First-principles data

With HSEsol, we obtain for vanadium monosulfide (VS) (P$\bar{6}$m2) a density of electronic states g(E) within roughly 0.4 eV on either side of the Fermi level of 0.548 states/eV per atom.
With PBEsol, we obtain for a (110) thin film of CrTa$_{3}$ (about 9 Å thick, with Mo for the outermost Cr) a work function of 4.77 eV.
Calculations on a neutral V$_\text{I}$ center in Y$_{2}$CI$_{2}$ (P$\bar{3}$m1) (45-atom cell, from the pure elements) with LDA (remark: doubtful: it includes the strain energy of another functional's geometry) yield a defect formation enthalpy ΔH$_{f}$ of 2.59 eV.
With PBEsol+D3(BJ), we obtain for a (010) slab of Zn$_{2}$Hg$_{3}$Se$_{2}$Te$_{3}$ (Cm) (6.5 Å film) a computed E$_{gap}$ of 1.31 eV.
With PBEsol, we obtain for a Te$_\text{S}$ center in monoclinic AgCNS (1 in 8) a computed largest gap near E$_{F}$ of 2.113 eV and a computed energy of the lowest unoccupied state relative to the highest occupied state of 2.113 eV. As measured, AgCNS (C2/c) has a band gap of 3.4 eV (powder, nanostructure, diffuse reflectance).
Calculations on a (001) film of PbCl2 (about 9 Å thick, with F for the outermost Cl) with r2SCAN+rVV10 yield an E$_{vac}$ − E$_{CBM}$ of 2.35 eV.
Calculations on CdLiRbS$_{2}$ (F222) with DD-r2SCANH yield a computed E$_{gap}$ of 3.82 eV.
Calculations on a (110) slab of BiPdMg$_{2}$ (P4/mmm) (7.0 Å film) with r2SCAN yield a work function of 3.89 eV.
Calculations on a Cd$_\text{Zn}$ center (site 1 of 3) in Zn$_{5}$Hg$_{2}$Te$_{7}$ (I$\bar{4}$m2) (1 in 10) with HSE06 yield a computed largest gap near E$_{F}$ of 1.141 eV and a computed energy of the lowest unoccupied state relative to the highest occupied state of 1.141 eV.
With r2SCAN, we obtain for an atomically thin sheet of NbMoVS$_{6}$ (Cm) (1 layer) (remark: doubtful: it includes the strain energy of another functional's geometry) a formation enthalpy of -1.06 eV atom⁻¹.
With r2SCAN+SOC, we obtain for a neutral V$_\text{Ga}$ center (13-fold site) in Ga$_{4}$Pd$_{2}$RhBa (R$\bar{3}$m) (32-atom cell) a density of electronic states g(E) within roughly 0.4 eV on either side of the Fermi level of 0.424 states/eV per atom.
Calculations on a Mn$_\text{Mo}$ center in wolframite-type magnesium molybdate (P2/c) (1 in 4) with HSE06 (remark: doubtful) yield a computed largest gap near E$_{F}$ of 1.746 eV. In experiments on undoped MgMoO4 (C2/m), the band gap is 4.97 eV (single crystal, optical absorption edge).
With r2SCAN, we obtain for the (100) surface of Na2ZnSiSe4 (I-4) (6.7 Å film) a valence band maximum below the vacuum level of 5.86 eV.
With HSE06, we obtain for Na2PbI4 (Cmmm) a lattice parameter a of 9.217 Å, a lattice constant b of 13.14 Å and a unit-cell parameter c of 4.622 Å.
Calculations on a (010) slab of Mg$_{5}$CaSe$_{6}$ (C2/m) (11.7 Å film) with PBEsol yield a surface energy per unit area of 0.86 J/m².
Calculations on a neutral O interstitial in YFe4Ni8 (C2/m) (26-atom cell) with r2SCAN yield a max. displacement of host atoms of 0.506 Å.
With HSE06, we obtain for a (100) slab of Li$_{2}$KSbSe$_{4}$ (I$\bar{4}$2m) (7.0 Å film) a computed minimum vertical band gap of 2.769 eV.
With GW (G₀W₀@r2SCAN), we obtain for a Ge$_\text{Bi}$ center in BiMg$_{2}$PO$_{6}$ (Cmcm) (1 in 4) a computed largest gap near E$_{F}$ of 3.385 eV and a computed energy of the lowest unoccupied state relative to the highest occupied state of 3.385 eV.
With HSE06, we obtain for a neutral C$_\text{Si}$ center (site 2 of 2) in MoSi$_{7}$C$_{8}$ (I$\bar{4}$m2) (32-atom cell) a density of electronic states g(E) within roughly 0.4 eV on either side of the Fermi level of 0.015 states/eV per atom, a net spin magnetic moment per cell of 4 μB and a highest spin moment of any atom of 1.170 μB.
With TM, we obtain for a neutral V$_\text{Hf}$ center in AgZr$_{4}$Hf (P4/mmm) (24-atom cell, from the pure elements) (remark: doubtful: it includes the strain energy of another functional's geometry) a defect formation enthalpy ΔH$_{f}$ of 2.64 eV.
With PBEsol, we obtain for a neutral Al$_\text{Ga}$ center in Al$_{6}$Ga$_{2}$Co (P31m) (54-atom cell) a density of electronic states g(E) within roughly 0.4 eV on either side of the Fermi level of 0.288 states/eV per atom.
Calculations on a neutral S$_\text{Se}$ center in Al$_{2}$CaS$_{2}$Se$_{2}$ (Cccm) (56-atom cell, from the pure elements) with PET-MAD-S 1.6 (machine-learned potential) yield a defect formation enthalpy ΔH$_{f}$ of -0.41 eV.
Calculations on the (100) surface of SnGe5 (Cmc21) (12.3 Å film, hydrogen-capped) with MACE-MPA-0 (machine-learned potential) yield a γ (relative to bulk and molecular H$_{2}$) of 0.369 J/m².
With r2SCAN, we obtain for Mo3MnAl2C2 (P3m1) a formation enthalpy of -0.21 eV atom⁻¹.